Simulation summary

ordered In0.5Ga0.5S0.75Te0.25 in P3m1, trigonal, Br on the S site (Br_S) (site 1 of 3), 1 in 12 by r²SCAN+D3(BJ) (remark: doubtful) => calculated max. energy gap near EF 0.479 eV
Cu2CdSnTe4 in I-42m, tetragonal, Mo on the Cu site (Mo_Cu), 1 in 8 by DFT-HSE06 => calculated max. energy gap near EF 0.311 eV, calculated electronic gap between occupied and empty levels 0.000 eV
Ca2AgO6At in R3, rhombohedral, Cl on the At site (Cl_At), 1 in 4 by DFT-r2SCAN => calculated max. energy gap near EF 1.748 eV, calculated electronic gap between occupied and empty levels 0.000 eV
Rb2KNbO4 in I-42m, neutral K-on-Rb antisite, 40-atom cell by DD-RSH-CAM => calculated max. energy gap near EF 7.266 eV, calculated electronic gap between occupied and empty levels 7.266 eV
CdZn2STe2 in P3m1, trigonal, neutral Cd vacancy (V_Cd), 24-atom cell by DFT-HSE06 => calculated max. energy gap near EF 2.123 eV, calculated electronic gap between occupied and empty levels 0.000 eV
Bi2Si3O9 in P63/m, Ge substituting for O (next to 2 Si), 1 in 18 by DFT-r2SCAN => calculated max. energy gap near EF 1.735 eV, calculated electronic gap between occupied and empty levels 1.735 eV
ordered In0.4Al0.6P0.2As0.8 in I-4m2, tetragonal, neutral Al vacancy (V_Al) (next to 2 As and 2 P), 30-atom cell by r²SCAN+D3(BJ)-ATM => calculated max. energy gap near EF 1.334 eV, calculated electronic gap between occupied and empty levels 0.000 eV
HgZn5S3Se3 in Pm, monoclinic by DFT-PBEsol => calculated max. energy gap near EF 0.964 eV, calculated electronic gap between occupied and empty levels 0.964 eV
ordered Ga0.5Al0.5As0.75Sb0.25 in P3m1, trigonal, Be on the Al site (Be_Al) (site 2 of 2), 1 in 8 by DFT-HSE06 => calculated max. energy gap near EF 0.803 eV, calculated electronic gap between occupied and empty levels 0.000 eV
NiV2F12 in P-1, triclinic, neutral vanadium vacancy (Vac_V), 45-atom cell by DD-r²SCANH (remark: doubtful) => calculated max. energy gap near EF 2.373 eV
matlockite-type GdOCl, Se on the Cl site (Se_Cl), 1 in 8 by DFT-PBEsol => calculated max. energy gap near EF 2.174 eV, calculated electronic gap between occupied and empty levels 0.000 eV
ZrSiO4 in I41/amd, Hf substituting for Zr, 1 in 8 by RS-DDH => calculated max. energy gap near EF 7.301 eV, calculated electronic gap between occupied and empty levels 7.301 eV; vs measured: undoped ZrSiO4 (I41/amd): band gap = 7.1 eV (estimate from synchrotron-excited luminescence spectra)
Sr4IrO6 in R-3c by DFT-HSE06 => calculated max. energy gap near EF 2.336 eV, calculated electronic gap between occupied and empty levels 1.102 eV, highest spin magnetic moment among all atomic sites 0.695 Bohr magnetons
CaCO3-IIIb by DD-r²SCANH => calculated max. energy gap near EF 9.538 eV, calculated electronic gap between occupied and empty levels 9.538 eV
ordered KNaS0.5Se0.5 in P4mm, tetragonal, As on the S site (As_S), 1 in 4 by HSE12 => calculated max. energy gap near EF 1.773 eV, calculated electronic gap between occupied and empty levels 0.000 eV, net spin magnetisation per cell 1 Bohr magnetons
NaCaCoH6 in F-43m by SCAN0 => calculated max. energy gap near EF 5.806 eV, calculated electronic gap between occupied and empty levels 5.806 eV
BaCaO2 in Pnma, Y substituting for Ba, 1 in 8 by DFT-HSE06 => calculated max. energy gap near EF 3.440 eV, calculated electronic gap between occupied and empty levels 0.542 eV, net spin magnetisation per cell 1 Bohr magnetons, highest spin magnetic moment among all atomic sites 0.064 Bohr magnetons
Al5Sb3Te3 in Pmm2, orthorhombic by AM05 => calculated max. energy gap near EF 0.799 eV, calculated electronic gap between occupied and empty levels 0.799 eV
SrTaNO2 in P4mm, tetragonal, neutral Ta vacancy (V_Ta), 30-atom cell by DD-RSH-CAM (remark: doubtful) => calculated max. energy gap near EF 1.859 eV, net spin magnetisation per cell 1 Bohr magnetons; vs measured: undoped SrTaNO2 (I4/mcm): band gap = 2.1 eV
CaMg2Al2N4 in Cm, monoclinic, O on the N site (O_N) (site 3 of 4), 3.12% O by DFT-PBEsol => calculated max. energy gap near EF 2.041 eV, calculated electronic gap between occupied and empty levels 0.000 eV
AgNi2GaF8 in Cmmm, orthorhombic, neutral F vacancy (V_F) (4-fold site), 24-atom cell by DFT-r2SCAN (remark: doubtful) => calculated max. energy gap near EF 1.029 eV, calculated electronic gap between occupied and empty levels 1.029 eV
Hf3PtS4Se4 in Cm, neutral S vacancy (site 1 of 4), 24-atom cell by r²SCAN+D3(BJ) => calculated max. energy gap near EF 0.727 eV, calculated electronic gap between occupied and empty levels 0.727 eV
CsNaTiO3 in Cmcm, orthorhombic, P on the O site (P_O) (6-fold site), 1 in 18 by RS-DDH => calculated max. energy gap near EF 2.692 eV, calculated electronic gap between occupied and empty levels 2.692 eV, net spin magnetisation per cell 1 Bohr magnetons, highest spin magnetic moment among all atomic sites 0.494 Bohr magnetons
KSO4 in P-1 by DFT-PBEsol => calculated max. energy gap near EF 3.760 eV, calculated electronic gap between occupied and empty levels 3.760 eV
Rb3AuSn4 in Pmmn, Ni substituting for Au, 1 in 4 by r²SCAN+rVV10 => calculated max. energy gap near EF 0.294 eV, calculated electronic gap between occupied and empty levels 0.000 eV
LuTaO4 in P21/c, monoclinic, neutral Lu vacancy (V_Lu), 48-atom cell by DFT-HSE06 => calculated max. energy gap near EF 2.667 eV, calculated electronic gap between occupied and empty levels 2.333 eV, net spin magnetisation per cell 3 Bohr magnetons, highest spin magnetic moment among all atomic sites 0.822 Bohr magnetons
HfTiSnS6 in P3m1, trigonal by HSE12s => calculated max. energy gap near EF 1.333 eV, calculated electronic gap between occupied and empty levels 1.333 eV
SrAgVO4 in P21/m by DFT-PBEsol => calculated max. energy gap near EF 2.309 eV, calculated electronic gap between occupied and empty levels 2.309 eV
Mn2Cr3FeO8 in R-3m, rhombohedral, neutral Fe on the Mn site (Fe_Mn), 28-atom cell by DFT-r2SCAN (remark: doubtful: the moment doesn't fit the electron count, so bands are partly filled on this k-mesh) => calculated max. energy gap near EF 1.005 eV, calculated electronic gap between occupied and empty levels 0.000 eV
ordered Hf0.4Zr0.4Ti0.2S2 in Cm, monoclinic, neutral Hf on the Zr site (Hf_Zr) (site 2 of 2), 30-atom cell by M06-2X => calculated max. energy gap near EF 3.869 eV, calculated electronic gap between occupied and empty levels 3.869 eV
Cd7ZnSe5Te3 in P3m1, neutral Te-on-Se antisite (site 3 of 5), 48-atom cell by DFT-HSE06 => calculated max. energy gap near EF 0.974 eV, calculated electronic gap between occupied and empty levels 0.974 eV
In5Ga2P6As in R3m, rhombohedral, neutral As on the Ga site (As_Ga) (next to 1 As and 3 P), 42-atom cell by revPBE0 => calculated max. energy gap near EF 1.420 eV, calculated electronic gap between occupied and empty levels 1.420 eV